DFT results

compound; space group; system; theory; remark; result; measured
alpha-LiGaO2; -; -1.5% strain applied along the [0001] axis; PBE0@PBE; -; calculated VBM–CBM gap 6.47 eV; unstrained LiGaO2 (orthorhombic, Pna21): band gap = 5.6 eV
TlPbV2F9; C2/c; -; r2SCAN; -; magnetization M 0.00 μB/atom; -
ZrSiS; P4/nmm; -; PET-MAD-S 1.6 (machine-learned potential); without LO-TO splitting; top zone-centre optical mode 323 cm-1; highest zone-centre phonon = 347 cm⁻¹ (tetragonal PbFCl-type, single crystal, 300 K, Raman spectroscopy)
Y2ReO5; P4/n; -; PBEsol; -; average electron effective mass 0.87 m_0; -
Co2PtAl2; I4/mmm; -; LAK; -; "DOS within ~0.2 eV of E_F 0.407 states/eV per atom; spin polarization near E_F -27.30 %; maximum local spin moment 1.675 Bohr magnetons"; -
HfSiO4; P-42_1m; -; WC; -; direction-averaged hole mass m_h (harmonic mean) 2.147 m_0; -
Sr2ZrNbO6; P4/mmm; -; PBE; -; DOS within ~0.2 eV of E_F 0.202 states/eV per atom; -
LaCuOSe; P4/nmm; -0.8% biaxial strain in the (001) plane; MACE-MPA-0+D3(BJ) (machine-learned potential); -; atomic volume 17.5 Å³/atom; unstrained LaCuOSe (P4/nmm): volume = 18.19 Å³/atom (diffraction)
B1 CsI; -; -; PBE+D3(BJ); -; ε_s 5.3; CsI (Pm-3m): static permittivity = 6.31
NbSnS4; P2/m; -; PBE+D3(BJ); -; atomic volume 21.1 Å³/atom; -
ordered Sn0.1Si0.4Ge0.5; I-4m2; -; PBE; -; "lattice parameter a 4.039 Å; c-axis length 28.61 Å; density ρ 4.228 g/cc; average nearest-neighbor distance ⟨d_NN⟩ 2.457 Å; minimum distance from Sn to its nearest neighbors 2.615 Å; maximum first-shell bond length around tin 2.615 Å"; -
SrPbTi2O6; Amm2; -; PBE; -; formation energy per atom -2.74 eV per atom; -
HgCd2S3; P6_3mc; -; PBE+D3; -; calculated lowest direct bandgap 0.706 eV; -
Ba2PbHf3O9; P4/mmm; -1.5% isotropic strain within the (110) plane; PBE; -; atomic volume 14.4 Å³/atom; -
CuPt-ordered Ga0.5Al0.5As; -; -0.75% strain applied along the [0001] axis; PET-OMat-S+D3(BJ) (machine-learned potential); -; "energy relative to the unstrained structure 0.526 meV atom⁻¹; tension-positive uniaxial stress -0.957 GPa"; -
ordered W0.25Mo0.75Te2; Imm2; +1.5% strain along the [001] axis, no transverse cell relaxation; rVV10; doubtful; average electron effective mass 0.59 m_0; -